First-principles data

| Crystal | Space group | Case | Functional | Remark | Result | lab value |
|---|---|---|---|---|---|---|
| Cd$_2$Hg$_3$Se$_2$Te$_3$ | #44 | (001) biaxial strain, ε = +1.5% | Stillinger-Weber (force field) | - | E$_{strained}$ − E$_{unstrained}$ 2.590 meV atom⁻¹; mean in-plane normal stress in the tension-positive convention 0.873 GPa | - |
| Ca4BiAs | I4mm | at 1.5 GPa | PET-OMAD-S (machine-learned potential) | without LO-TO splitting | maximum zone-center phonon frequency (no LO-TO splitting) 235 cm⁻¹ | - |
| BaSrTi$_2$O$_6$ (BST50) | #225 | (110) biaxial strain, ε = +0.5% | GGA-PBE | - | calculated density 5.411 g/cm3; average nearest-neighbor distance 2.162 Å; minimum first-shell distance around Sr 2.813 Å; maximum first-shell bond length around strontium 2.835 Å; strain along the (110) plane normal -0.288 % | - |
| PbHfO3 | Pnma | - | GGA-PBE | - | enthalpy of formation -2.6 eV atom⁻¹ | - |
| NiAg$_2$Cu$_4$ | #107 | - | GGA-PBEsol | - | cell volume per atom 13 Å³/atom | - |
| Mg2AsCl | P3m1 | -2.4% biaxial strain in the (0001) plane | MACE-MPA-0+D3(BJ) (machine-learned potential) | - | E$_{strained}$ − E$_{unstrained}$ 9.030 meV atom⁻¹; mean in-plane normal stress in the tension-positive convention -2.735 GPa | - |
| CsBa2PCl2 | P-6m2 | - | LDA | without LO-TO splitting | maximum zone-center phonon frequency (no LO-TO splitting) 250 cm⁻¹ | - |
| WC-type hafnium monosulfide | #187 | - | HSE | - | calculated band gap 0.0 eV | - |
| β-lithium metatitanate | #15 | (100) biaxial strain, ε = +1% | GGA-PBEsol | doubtful | electron effective mass m* 1.68 m₀ | - |
| CdF$_2$ (cadmium fluoride) | - | free-standing 2D crystal | GGA-PBE | without LO-TO splitting | maximum zone-center phonon frequency (no LO-TO splitting) 306 cm⁻¹ | - |
| hexagonal nickel(II) sulfide | - | - | GGA-PBEsol | - | cell volume per atom 13 Å³/atom | volume = 13.60 Å³/atom (diffraction) |
| AgPO$_3$ (silver metaphosphate) | #167 | - | GGA-PBE | doubtful: it includes the strain energy of another functional's geometry | enthalpy of formation -0.6 eV atom⁻¹ | - |
| MgZn$_5$O$_6$ | #156 | (0001) biaxial strain, ε = -1% | PET-OMat-S (machine-learned potential) | - | E$_{strained}$ − E$_{unstrained}$ 1.582 meV atom⁻¹; mean in-plane normal stress in the tension-positive convention -2.053 GPa | - |
| In6Se7 | P21/m | - | HSE | doubtful: the step to a band edge, which was taken from another method's bands, may not hold here | calculated band gap 0.6 eV | band gap = 0.52 eV (thermal activation of intrinsic conductivity) |
| ordered Ga$_{0.5}$Al$_{0.5}$P | #156 | - | PET-MAD-S 1.6 (machine-learned potential) | - | bulk modulus B$_0$ 81 GPa | - |
| ordered MoS$_{0.25}$Se$_{1.75}$ | #8 | (100) biaxial strain, ε = +1.6% | PBE0@PBE | - | calculated lowest direct band-gap energy E$_{dir}$ 2.364 eV | - |